{"compound": "Na3OCl", "space_group": "Pm-3m", "method": "PBEsol+D3(BJ)", "static dielectric constant κ": 12.6}
{"compound": "cubic cesium antimonide (Cs3Sb)", "space_group": "Fm-3m, cubic", "system": "at p = 2 GPa", "method": "DFT (LDA)", "electron band mass [m0]": 0.35}
{"compound": "TaOBrI", "system": "sheet", "method": "DFT-PBE", "IP [eV]": 5.05}
{"compound": "BiMn2SbO6", "space_group": "R3", "system": "spins ferromagnetic", "method": "DFT-PBE", "largest single-site spin moment (m_max) [μ_B]": 3.739}
{"compound": "trigonal Cl3K2Na", "space_group": "P-3m1, trigonal", "system": "(0001) plane strained biaxially by +1.2%", "method": "DFT-PBE", "computed direct band gap [eV]": 4.897}
{"compound": "orthorhombic tantalum pentoxide (Ta2O5)", "space_group": "Pmmn, orthorhombic", "method": "DFT-PBEsol", "mean atomic volume [Å³ per atom]": 13.8, "expt.": "Ta2O5 (Pmmm): volume = 12.73 Å³/atom (diffraction)"}
{"compound": "trigonal ordered Hf0.75Zr0.25S2", "space_group": "P-3m1, trigonal", "system": "in the Hf3TiS8 lattice", "method": "DFT-HSE06", "computed energy gap [eV]": 1.49}
{"compound": "monoclinic aluminum tantalate (AlTaO4)", "space_group": "C2/c, monoclinic", "method": "DFT-PBEsol", "formation energy per atom [eV/atom]": -2.99}
{"compound": "rhombohedral NbO6Sc2Sr", "space_group": "R32, rhombohedral", "system": "at p = 1.5 GPa", "method": "DFT-PBE", "density of states at the Fermi level [states/eV per atom]": 0.635}
{"compound": "monoclinic ordered Sn0.75Ge0.25O", "space_group": "P2_1, monoclinic", "method": "HSE06@PBE", "computed energy gap [eV]": 2.22}
{"compound": "CuPt-ordered In0.5Ga0.5P", "space_group": "R3m, rhombohedral", "system": "at p = 1 GPa", "method": "GFN1-xTB (tight binding)", "lowest q = 0 optical phonon frequency ν_opt (minus sign if imaginary) [cm-1]": 51.87}
{"compound": "rock-salt barium oxide", "method": "PBE+SOC", "orientationally averaged effective hole mass (harmonic average) [m0]": 1.019}